Computed values

Within r2SCAN+U, monoclinic Ni3MgNa2O8 [C2/m] is found to have a computed VBM–CBM gap of 1.25 eV.
Within r²SCAN, rhombohedral Be4MoC3 [R-3m] is found to have a computed VBM–CBM gap of 0.00 eV.
Within GW (G0W0@r2SCAN), orthorhombic MgSiN2 is found to have a computed VBM–CBM gap of 6.28 eV. As measured, MgSiN2 (Pna21) has a band gap of 5.6 eV (X-ray emission and absorption).
Within HSE, rhombohedral Y2CSe [R-3m] is found to have a computed VBM–CBM gap of 0.37 eV.
rhombohedral PdNa5Sb2 [R-3m] was studied in r²SCAN, where its computed VBM–CBM gap equals 0.00 eV.
Within r²SCAN, Si3P2 [C2/m] is found to have a computed VBM–CBM gap of 1.25 eV.
Within r²SCAN, beta-OsP4 is found to have a computed VBM–CBM gap of 1.47 eV. When it is measured, the band gap is 0.6 eV (h, triclinic, powder, 450 to 500 K, thermal gap, twice the resistivity activation energy, resistivity vs temperature).
tetragonal RuNaO4 [I41/a] was studied in HSE, where its computed VBM–CBM gap equals 1.40 eV.
Within r²SCAN, tetragonal ZnMg2 [I4/mmm] is found to have a computed VBM–CBM gap of 0.00 eV.
hexagonal Pt2Mg3 [P6/mmm] was studied in r2SCAN+rVV10, where its computed VBM–CBM gap equals 0.00 eV.
hexagonal SnRh [P-62m] (spin polarization neglected) was studied in r²SCAN, where its computed VBM–CBM gap equals 0.00 eV.
LiPbSeBr [P4/nmm] was studied in HSE, where its computed VBM–CBM gap equals 1.49 eV.
chalcopyrite ZnGeN2 was studied in an optimally tuned hybrid with spin-orbit coupling, where its computed VBM–CBM gap equals 3.22 eV. Measurements on ZnGeN2 (Pna21) find a band gap of 3.2 eV (powder, diffuse reflectance at room temperature).
tetragonal Bi3O4Cl [P4/mmm] was studied in HSE, where its computed VBM–CBM gap equals 1.90 eV. When Bi3O4Cl (phase not stated) is measured, the band gap is 2.8 eV.
Within DFT-LDA, hexagonal Sn6PdCs2 [P-62m] is found to have a computed VBM–CBM gap of 0.00 eV.
orthorhombic Nb3TiLi2N6 [Pmm2] was studied in r²SCAN, where its computed VBM–CBM gap equals 0.00 eV.
Within r2SCAN+D4, trigonal Y2ONCl [P3m1] is found to have a computed VBM–CBM gap of 3.22 eV.
CsSrGaH6 [F-43m] was studied in HSE, where its computed VBM–CBM gap equals 2.74 eV.
Within HSE, monoclinic TlHCO2 [C2/c] is found to have a computed VBM–CBM gap of 3.96 eV.
Within r2SCAN+rVV10, cubic BiHgLi2 [Fm-3m] is found to have a computed VBM–CBM gap of 0.00 eV.
Within HSE, tetragonal BaSiC [P4/nmm] is found to have a computed VBM–CBM gap of 1.67 eV.
Within HSE, PbSnS2 [R-3m] is found to have a computed VBM–CBM gap of 0.24 eV. In experiments on PbSnS2 (Pnma), the optical gap is 1.05 eV.
triclinic CaZnSe4C4N4 [P1] was studied in HSE, where its computed VBM–CBM gap equals 4.08 eV.
rhombohedral BePtSi3 [R3m] was studied in r²SCAN, where its computed VBM–CBM gap equals 0.00 eV.
tetragonal KSbBr2F4 [P42/m] was studied in r²SCAN, where its computed VBM–CBM gap equals 3.31 eV.
triclinic SnCa3SrS5 [P1] was studied in r²SCAN, where its computed VBM–CBM gap equals 1.91 eV.
monoclinic BiPbNaSe3 [Pm] was studied in r2SCAN+rVV10, where its computed VBM–CBM gap equals 0.52 eV.
tetragonal CdCu2GeS4 [P-42c] was studied in HSE, where its computed VBM–CBM gap equals 1.65 eV. In the lab, CdCu2GeS4 (orthorhombic wurtzite-like, Pmn21) shows a band gap of 2.05 eV (quoted from earlier experiment).
Sc3N2S [P-3m1] was studied in r²SCAN, where its computed VBM–CBM gap equals 0.00 eV.
tetragonal BiMgRb [P4/nmm] was studied in HSE, where its computed VBM–CBM gap equals 0.95 eV.
Within HSE, orthorhombic CaGeI4 [Pmma] is found to have a computed VBM–CBM gap of 1.60 eV.
Within r²SCAN, tetragonal SnCaCs2S4 [I-42m] is found to have a computed VBM–CBM gap of 2.93 eV.